DFT results

Q: What does SevenNet-0 (machine-learned potential) give for Hf3C2O in P-3m1?
A: The volume is 12 Å³ per atom.

Task: estimate the r²SCAN+rVV10+SOC result for Ga₃Al₂N₃As₂ in #160.
Answer: formation energy -0.5 eV per atom

Q: What does r2SCAN give for Ca₂ScRuO₆ in #225 (remark: not the ground state)?
A: The formation energy is -2.7 eV per atom.

Q: What does PET-MAD-S 1.6 (machine-learned potential) give for ScZrN₂ in #166?
A: The formation energy is -2.1 eV per atom.

Task: estimate the HSE06 result for YLaPdCu in #216 (cell parameters taken from YScPdCu).
Answer: theoretical band gap 0.0 eV

Q: What does r2SCAN give for Zr₂Te in #194?
A: The lowest optical phonon at the zone centre (negative if imaginary) is 70.37 cm⁻¹.

Task: estimate the DD-RSH-CAM result for spinel CdIn₂O₄ in #227 ((111) in-plane biaxial strain of -1.2%).
Answer: theoretical band gap 3.7 eV

Task: estimate the HISS result for Y₂C in #194.
Answer: theoretical band gap 0.0 eV
Experiment gives Y2C (R-3m) a band gap of 0 eV (metallic, no gap).

Q: What does PBEsol give for ZrTiNi in #129 (cell parameters taken from ZrTiPd) (remark: without LO-TO splitting)?
A: The highest zone-center phonon frequency is 262 cm⁻¹.

Q: What does WC give for CdGa in #187?
A: The density of states within about 0.2 eV of the Fermi level is 0.421 states/eV per atom, the Drude plasma energy (mean over directions) is 10.20 eV, the Drude plasma energy (in the basal plane) is 10.62 eV, the Drude plasma energy (along c) is 9.299 eV, the resistivity times mean free path, ρλ (mean over directions) is 7.352 10⁻¹⁶ Ω m² and the resistivity times mean free path, ρλ (in the basal plane) is 6.695 10⁻¹⁶ Ω m².

Task: estimate the PBEsol+DMFT result for TaVTi₄Ga₂ in #139 ((001) in-plane biaxial strain of -2%).
Answer: largest lasting moment of a d shell in the paramagnet 1.244 μB, largest instantaneous moment of a d shell 2.201 μB and mass enhancement of the quasiparticles 1.646

Task: estimate the PBEsol result for Rb₂K₂OBr₂ in #139.
Answer: formation energy -1.5 eV per atom

Task: estimate the Stillinger-Weber (force field) result for Zn₅S₄Te in #160 (at 1.5 gigapascals) (remark: without LO-TO splitting).
Answer: highest zone-center phonon frequency 460 cm⁻¹

Task: estimate the HSE06 result for CoCuAg₈ in #65 (remark: not the ground state).
Answer: volume 17 Å³ per atom

Task: estimate the PBEsol result for ScHf₄N₄ in #87.
Answer: density of states within about 0.2 eV of the Fermi level 0.332 states/eV per atom, shear modulus (Hill average) 141.9 GPa, Young's modulus (Hill average) 351.3 GPa, elastic constant C11 401.4 GPa, elastic constant C12 131.2 GPa and elastic constant C13 111.0 GPa

Q: What does r2SCAN give for CuAsN₂ in #122 (cell parameters taken from CuPN₂)?
A: The mean distance to the nearest neighbour is 1.799 Å and the mean distance from the As site to its 4 nearest neighbours is 1.747 Å.

Q: What does PET-OMAD-S (machine-learned potential) give for BaSrSeSO₈ in #156 ((101̄0) in-plane biaxial strain of -0.5%)?
A: The energy relative to the unstrained cell is -0.697 meV/atom and the mean in-plane stress, positive in tension is -0.197 GPa.

Task: estimate the PBEsol result for In₄BP₂As₃ in #160.
Answer: formation energy 0.0 eV per atom

Q: What does PBEsol give for KSrHgBi in #216?
A: The hole mass (harmonic mean over directions) is 0.419 m_e, the shear modulus (Hill average) is 18.12 GPa, the Young's modulus (Hill average) is 44.15 GPa, the elastic constant C11 is 47.56 GPa and the elastic constant C12 is 15.41 GPa.

Q: What does r2SCAN give for CaO₃ in #41 (+1.5% (001) biaxial strain, out-of-plane dimension fixed)?
A: The static dielectric constant is 9.

Q: What does vdW-DF3-opt1 give for PdCd in #51?
A: The theoretical band gap is 0.0 eV.

Task: estimate the r2SCAN result for MgSc₂Co₂ in #71 (at 1.5 gigapascals).
Answer: lowest optical phonon at the zone centre (negative if imaginary) 126.2 cm⁻¹

Task: estimate the LDA result for 27R-SiC in #160 ((0001) in-plane biaxial strain of -0.8%).
Answer: theoretical band gap 1.9 eV
In experiments on unstrained SiC (4H, P63mc), the band gap is 3.2 eV (298 K).

Task: estimate the r²SCANh result for Sb₂S₂Se in #166 (at 1 gigapascals).
Answer: theoretical band gap 1.0 eV
As measured, Sb2S2Se (alloy, Pnma) has a band gap of 1.42 eV (film, optical transmission).